First-principles data

Crystal	Space group	System	experiment	Theory	Remark	Result
carbon disulfide	P42/mnm	at 4 GPa	-	SevenNet-0+D3(BJ) (machine-learned potential)	doubtful: it relaxed to a cell whose proportions differ from the given one's by over 8%	volume 20.1 Å³/atom
K2ScH5	P4/mmm	-	-	PET-OMat-S (machine-learned potential)	-	volume 19.9 Å³/atom
Sr2PtCoSi2	P-4m2	+1.6% biaxial strain in the (001) plane	-	r2SCAN	-	strain normal to the (001) plane -2.257 %
CaCu5-type lanthanum pentanickel	-	-	volume = 14.42 Å³/atom (diffraction)	PBEsol	-	volume 13.7 Å³/atom
NbMoTe4	P-3m1	-1% biaxial strain in the (0001) plane	-	r2SCAN+rVV10	-	volume 26.2 Å³/atom
manganese tetraboride	Immm	-	-	v2-sregTM	-	density of states within about 0.2 eV of the Fermi level 0.117 states/eV per atom; spin polarisation near the Fermi level -21.52 %; largest spin moment on one atom 0.620 μB
CuAg3Mo2Te8	F222	+2% biaxial strain in the (010) plane	-	rev-vdW-DF2	-	energy relative to the unstrained cell 4.156 meV/atom; mean in-plane stress, positive in tension 1.105 GPa
C6Cl2N2S4	P21/c	at 8 GPa	-	HISS	-	theoretical band gap 0.82 eV
Mo3Co4Ni5	P4/mmm	-0.75% uniaxial strain along [110]	-	WC	-	density of states within about 0.4 eV of the Fermi level 1.297 states/eV per atom
Fe3ZnCd2	P4/mmm	-	-	r2SCAN	-	theoretical band gap 0.00 eV
HgIn4Sb4S	R3m	-	-	r2SCAN	-	lattice constant a 4.591 Å; lattice constant c 55.26 Å; density 5.823 g/cm³; mean distance to the nearest neighbour 2.738 Å
PbGeBr4	P2/m	-	-	optB88-vdW	-	mean electron mass 0.38 m_e
SrPbLa2CoTe2O12	R3	on the lattice of BaSrLa2CoTe2O12	-	HSE06	-	mean electron mass 0.71 m_e
Sc4Ru3Pd	Cmmm	-	-	AM05	-	density of states within about 0.2 eV of the Fermi level 0.550 states/eV per atom
wurtzite AlP	P63mc	-2.25% biaxial strain in the (0001) plane	-	CHGNet 0.3.0 (machine-learned potential)	-	energy relative to the unstrained cell 3.577 meV/atom; mean in-plane stress, positive in tension -1.439 GPa
Y2Fe8SiGe	Immm	-	-	r2SCAN	-	volume 14.6 Å³/atom
SnPt2S3Se3	P3m1	-	-	EV93	doubtful	mean electron mass 0.53 m_e
Zn5HgO6	C2/m	-	-	PBEsol	-	volume 10.6 Å³/atom
Ba2HfOS3	Immm	-	-	HSE06	-	theoretical band gap 2.63 eV
Ru3Co	Imm2	-	-	HSE03	-	net moment 0.35 μB/atom
ZnLuAlSe4	I-4	at 2 GPa	-	PBEsol	-	onset of strong absorption (10 per μm) 2.655 eV; reflectance at 589 nm 31.92 %; refractive index at 589 nm 3.597; extinction coefficient at 589 nm 0.031; refractive index at 193 nm 1.706; extinction coefficient at 193 nm 2.136
Ag2NiCuAl6	Amm2	-	-	HSE06	-	theoretical band gap 0.00 eV
Sc6Ru4FeCo	P4/mmm	+3% uniaxial strain along [100]	-	r2SCAN	-	net moment 0.23 μB/atom
Pb2Mg5S4Se3	R3m	on the lattice of Hg2Mg5S4Se3	-	MS1	-	mean electron mass 0.89 m_e